Simulation summary

Task: estimate the PBEsol result for orthorhombic rubidium lead trichloride in Pnma, orthorhombic.
Answer: volume per atom 33 Å³/atom

Q: What does r2SCAN give for monoclinic magnesium metasilicate in Cc, monoclinic?
A: The volume per atom is 14 Å³/atom.
As measured, MgSiO3 (Pbca) has a volume of 10.43 Å³/atom (diffraction).

Q: What does r2SCAN give for orthorhombic Al<sub>2</sub>NiLa<sub>6</sub> in Immm, orthorhombic?
A: The volume per atom is 31 Å³/atom.

Q: What does PBE give for orthorhombic barium vanadium sulfide in Cmmm, orthorhombic?
A: The volume per atom is 22 Å³/atom.
Experiment gives BaVS3 (P63/mmc) a volume of 22.06 Å³/atom (diffraction).

Task: estimate the PBE result for cubic Al<sub>2</sub>Cu<sub>3</sub>CoTi<sub>2</sub> in Pn-3m, cubic.
Answer: volume per atom 13 Å³/atom

Q: What does r2SCAN+rVV10 give for trigonal Hg<sub>3</sub>BiI<sub>3</sub> in P31m, trigonal?
A: The volume per atom is 36 Å³/atom.

Task: estimate the r2SCAN result for tetragonal Ti<sub>2</sub>YSi<sub>2</sub>C in P4/mmm, tetragonal.
Answer: volume per atom 16 Å³/atom

Task: estimate the r2SCAN result for ABW-type FeCsSiO<sub>4</sub>.
Answer: volume per atom 17 Å³/atom